Calculated properties

MgZnTe2 in P3m1 was studied in DFT (LDA), where its volume equals 29.4 Å³ per atom. Within EDIP (force field), wurtzite silicon carbide (-2.25% (10-10) biaxial strain) is found to have a volume of 10.0 Å³ per atom. As measured, unstrained SiC (P63mc) has a volume of 10.34 Å³/atom (diffraction). cubic perovskite cesium calcium fluoride was studied in PBE+D3(BJ), where its volume equals 19.0 Å³ per atom. kotulskite (palladium monotelluride) (-0.75% (0001) biaxial strain) was studied in DFT (LDA), where its volume equals 20.3 Å³ per atom. Experiment gives unstrained PdTe (P63/mmc) a volume of 21.17 Å³/atom (diffraction). Within PET-OMAD-S (machine-learned potential), TaHfC2 in P4/mmm is found to have a volume of 11.5 Å³ per atom. cubic barium fluoride in Fm-3m, cubic (at a pressure of 4 GPa) was studied in PBEsol+D3, where its volume equals 18.1 Å³ per atom. In experiments on BaF2 (Fm-3m) at ambient pressure, the volume is 19.86 Å³/atom (diffraction). Within PET-OMAD-S (machine-learned potential), Ge2 Ru1 W1 in Fm-3m, cubic is found to have a volume of 14.3 Å³ per atom. As1 B2 N1 in P-4m2, tetragonal (-1% (001) biaxial strain) was studied in DFT (LDA), where its volume equals 9.2 Å³ per atom.